First-principles data

We ran DFT-HSE06 on roquesite (CuInS₂) and found that its theoretical VBM–CBM gap is 1.29 eV. Measurements on it find a band gap of 1.54 eV (direct).

When Y₃Ni₂Si₃ [Cmcm] is calculated with DFT-r2SCAN, the V/N is 18.2 Å3/atom.

We ran DFT-r2SCAN on ThRh₃B [Pm3̄m] and found that its V/N is 15.4 Å3/atom.

When BaAg₂Ge₂ [I4/mmm] is calculated with DFT-r2SCAN, the V/N is 23.0 Å3/atom. In experiments on it, the volume is 22.42 Å³/atom (diffraction).

When ScAlO₃ [P6₃/mmc] is calculated with r2SCAN+rVV10, the theoretical density is 3.87 g/cc, the decomposition energy ΔEd (compound minus competing phases) is 25 meV per atom and the cohesive energy (E_coh) is 6.92 eV/atom. As measured, ScAlO3 (perovskite, Pnma) has a density of 4.28 g/cm³.

We ran VASP (PBEsol) on diamond (C), doped with 10^19.05 cm⁻³ B, grown at 1700 °C (remark: in holes, at the solubility limit) and found that its log10 doping limit (cm⁻³) is 20.32.

When the (110) surface of ZnIn2Te2O10 [P42/mnm] is calculated with r2SCAN+rVV10, the IE (semilocal DFT) is 8.68 eV and the semilocal EA is 7.17 eV.

When the (10-1) surface of WSi2O7 [P2] is calculated with r2SCAN+rVV10, the surface formation energy is 0.46 J/m2.